DFT-PBE gives CaTl3 (Pm-3m) an average volume per atom of 29.3 A^3/atom. Experiment gives it a volume of 27.54 Å³/atom (diffraction).
DFT-PBE predicts that CoPtPdNi (Pmmm) has an E_f of -0.02 eV atom⁻¹.
DFT-PBE predicts that MoAlN2 (P3m1, no. 156) has a directionally averaged resistivity–mean free path product of 10.64 10⁻¹⁶ Ω m², a basal-plane ρλ of 11.57 10⁻¹⁶ Ω m², a ρ × λ parallel to the c axis of 9.171 10⁻¹⁶ Ω m², a Hill-averaged Poisson ratio of 0.340, a longitudinal sound velocity vl (polycrystalline) of 7.433 km s⁻¹ and a transverse acoustic velocity vT in polycrystalline form of 3.657 km s⁻¹.
r2SCAN+rVV10 gives Sc2PCl2Br (P2/m) an average volume per atom of 28.7 A^3/atom.
DFT (r2SCAN) predicts that ordered In0.2Al0.8Sb (R3m, no. 160) (P = 1 GPa) has a harmonic mean of the directional hole effective masses of 0.208 m_e.
PET-OMAD-S (machine-learned potential) predicts that PtCu3Sn4 (P2/m, no. 10) has a min. optical phonon freq. at Γ (imag. as negative) of 49.25 cm⁻¹.
DFT-PBEsol predicts that HfSiC2 (P3m1, no. 156) has a min. optical phonon freq. at Γ (imag. as negative) of 22.53 cm⁻¹.
PET-OMat-S (machine-learned potential) predicts that AuAg3In3Ga (Amm2, no. 38) (remark: without LO-TO splitting) has a top zone-centre optical mode of 154 cm⁻¹.
RPBE predicts that Ta5NbN3 (Cm, no. 8) (remark: doubtful: it includes the strain energy of another functional's geometry) has an E_f of -0.81 eV atom⁻¹.
PET-OMAD-S (machine-learned potential) gives ordered Ta0.5Nb0.5P (Imm2, no. 44) (Imm2-ordered, unlike-pair fraction 17%) a compression modulus of 189 GPa.
rVV10 predicts that GaB3N2As2 (Pmm2) has an average volume per atom of 14.7 A^3/atom.
DFT-PBE predicts that Pt2GaBi (Pmmn, no. 59) has a density of states N(E) averaged over approximately EF ± 0.2 eV of 0.406 states/eV per atom.